Simulation summary

Task: estimate the PBE+D3(BJ) result for TiBr4 (titanium(IV) bromide) (C2/c) ((001) biaxial strain, ε = -1.2%).
Answer: direction-averaged hole mass m_h (harmonic mean) 0.879 m_e, ΔE vs. the undeformed cell 0.889 meV atom⁻¹ and mean biaxial stress (tension positive) -0.311 GPa

Q: What does LDA give for AgAu2Sn (Pmm2) (uniaxial ε_[010] = +3.6%, ε_⊥ = 0) (remark: doubtful: the k-mesh, or the interpolation on it, may be too coarse)?
A: The ΔE vs. the undeformed cell is 11.88 meV atom⁻¹ and the uniaxial normal stress (compression negative) is 5.295 GPa.

Task: estimate the r²SCAN result for Pb2HfTiO6 (P4/mmm).
Answer: computed E_gap 2.8 eV

Q: What does GGA-PBE give for PtMnO4 (Cmmm)?
A: The magnetic moment is 0.5 μ_B/atom.

Q: What does PBE+D3(BJ) give for ScAlSe2Te (R3m)?
A: The D_calc is 4.934 g cm⁻³, the average nearest-neighbour interatomic distance is 2.659 Å, the lattice constant a is 3.849 Å, the lattice constant c is 28.12 Å and the mean Al-site bond distance (CN = 6) is 2.722 Å.

Q: What does SevenNet-l3i5 (machine-learned potential) give for Pb2ZrTiO6 (lead zirconate titanate 50/50) (P4/mmm)?
A: The V/N is 14 Å^3/atom.

Q: What does GGA-PBE give for ordered AlP0.5As0.5 (P3m1) (ε_[0001] = -1%, uniaxial)?
A: The V/N is 22 Å^3/atom.

Q: What does mBJ give for YSc2AlN4 (I4/mmm)?
A: The electron effective mass is 0.39 m_e.

Task: estimate the GW (G0W0 from LDA) result for ScCuS2 (P3m1) (uniaxial ε_[0001] = -2.4%, ε_⊥ = 0).
Answer: computed E_gap 1.8 eV
When unstrained ScCuS2 (P3m1) is measured, the band gap is 2.05 eV (powder, diffuse reflection spectroscopy).

Task: estimate the LDA result for SnMoS4 (P-6m2) (remark: doubtful: it includes the strain energy of another functional's geometry).
Answer: E_form -0.5 eV per atom

Task: estimate the LDA result for TaNbO5 (I4mm) (remark: doubtful: it includes the strain energy of another functional's geometry).
Answer: E_form -2.9 eV per atom

Task: estimate the HSE06@PBE result for a sheet of SnSb2S2Te2 (+4% biaxial strain in its plane) (remark: doubtful).
Answer: E_vac − E_VBM 5.5 eV

Task: estimate the GGA-PBEsol result for cinnabar-type mercury(II) telluride (pressurized to 3 GPa).
Answer: V/N 28 Å^3/atom
In experiments on HgTe (F-43m) at ambient pressure, the volume is 33.50 Å³/atom (diffraction).

Task: estimate the PW91 result for PbSn4Te5 (I4/mmm) (remark: doubtful: it includes the strain energy of another functional's geometry).
Answer: E_form -0.3 eV per atom

Task: estimate the PET-OMat-S (machine-learned potential) result for Cu2NiSn (Fm-3m).
Answer: V/N 14 Å^3/atom
Experimentally, Cu2NiSn (Fm-3m) has a volume of 13.26 Å³/atom (diffraction).

Q: What does PBE+U give for HoMnBO4 (Pmc21)?
A: The lattice constant a is 3.514 Å, the lattice parameter b is 9.800 Å and the lattice constant c is 9.961 Å.